Formula; Symmetry; Method; Result; expt.
HfTaCAs; P-3m1, No. 164; r2SCAN meta-GGA; volume 14.9 Å³/atom; -
RbLiMgBr4; P21/m; r²SCAN+rVV10; volume 30.6 Å³/atom; -
Y4Bi2TeSe; P2/m, No. 10; r²SCAN+rVV10; "mean Bader charge (Y) 1.68 e; mean Bader charge (Bi) -1.77 e; mean Bader charge (Te) -1.57 e; mean Bader charge (Se) -1.63 e"; -
Zr2AuP; R-3m, No. 166; r2SCAN meta-GGA; "plasma frequency 2.94 eV; rms Fermi velocity 4.06 ×10⁵ m/s; resistivity times mean free path 24.3 ×10⁻¹⁶ Ω m²; lowest plasma frequency 2.82 eV; highest plasma frequency 2.99 eV; resistivity times mean free path along best axis 24.2 ×10⁻¹⁶ Ω m²"; -
Mg3Nb6O11; P-3m1, No. 164; r²SCAN shifted to the HSE06 gap; "refractive index at 589 nm (across c) 3.11; refractive index at 589 nm (along c) 2.88"; -
AgAsS; Pnma; r2SCAN meta-GGA; "shear modulus 13.1 GPa; Young's modulus 36.4 GPa; Poisson ratio 0.39; density 5.08 g/cm³; hydrostatic bulk modulus 51.9 GPa; universal anisotropy index 2.4"; -
CoP4O12; C2/c, No. 15; r²SCAN+U; volume 12.2 Å³/atom; -
CaAs; P63/mmc; r²SCAN+rVV10; "mean Bader basin volume (Ca) 14.6 Å³; mean Bader basin volume (As) 36.9 Å³"; -
KNpSnBr6; P-31c, No. 163; r²SCAN+U; magnetic moment 0.44 μB/atom; -
ilmenite-type NiMnO3; -; HSE06 hybrid DFT; calculated band gap 3.22 eV; NiMnO3 (rhombohedral, R-3): band gap = 2.2 eV (nanostructure, UV-visible absorption)
Zn2OF2; Ibam, No. 72; r2SCAN meta-GGA; calculated band gap 2.10 eV; -
V2Pt9Zn; P4/mmm, No. 123; r2SCAN meta-GGA; "nearest neighbours (V–Pt) 2.68 Å; nearest neighbours (Pt–Pt) 2.74 Å; nearest neighbours (Pt–Zn) 2.75 Å"; -
Ag3Sc3ZrS8; R-3m; r2SCAN meta-GGA; electron effective mass 1.20 m_e; -
scandium metaphosphate; Cc, No. 9; r2SCAN meta-GGA; elastic constant (C46) 5.0 GPa; -
CaYMo2O8; I-4; r²SCAN+U; "electrons per atom (filled shells, Y 4d) 1.1; band centre from the valence band top (filled shells, Y 4d) -5.15 eV; electrons per atom (filled shells, Mo 4d) 3.4; band centre from the valence band top (filled shells, Mo 4d) -5.96 eV; electrons per atom (filled shells, O 2p) 4.9; band centre from the valence band top (filled shells, O 2p) -4.49 eV"; -
Si3CCl8; P-1, No. 2; r²SCAN+rVV10; "electron mass (at 17° from [101]) 1.1 m_e; electron mass (at 20° from c) 1.3 m_e; electron mass (at 7° from the normal to the ac plane) 16 m_e"; -
Y3CBi; Cmcm, No. 63; r2SCAN meta-GGA; formation energy -0.71 eV/atom; -
MgNiSnO(PO4)2; Pnma, No. 62; r²SCAN+U; "field gradient Vzz (Mg) -0.77 ×10²¹ V/m²; field gradient's asymmetry (Mg) 0.98; quadrupole coupling size (Mg) 3.68 MHz; highest NQR line (Mg) 0.977 MHz; field gradient Vzz (Ni) -4.22 ×10²¹ V/m²; field gradient's asymmetry (Ni) 0.22"; -
Y3Cu2B2N3; I4/mmm, No. 139; r2SCAN meta-GGA; "wavelength (dip in reflectance) 500 nm; reflectance (dip in reflectance) 19 %"; -
Li4BeF6; Cc, No. 9; r2SCAN meta-GGA; "nearest neighbours (Be–F) 1.53 Å; nearest neighbours (Li–F) 1.84 Å"; -
K3AsSe3; P2_13, No. 198; r²SCAN+rVV10; bulk modulus 17 GPa; -
V4O5F7; P1, No. 1; HSE06 hybrid DFT; calculated least direct gap 2.97 eV; -
La2Co2Sn; Cmmm; r2SCAN meta-GGA; largest spin moment within a sphere 1.64 μB; -
LiTlFe2Cl8; C2/m, No. 12; r²SCAN+U+rVV10; "energy above hull 29 meV/atom; density 3.16 g/cm³; formation energy with spin-orbit coupling -1.209 eV/atom"; -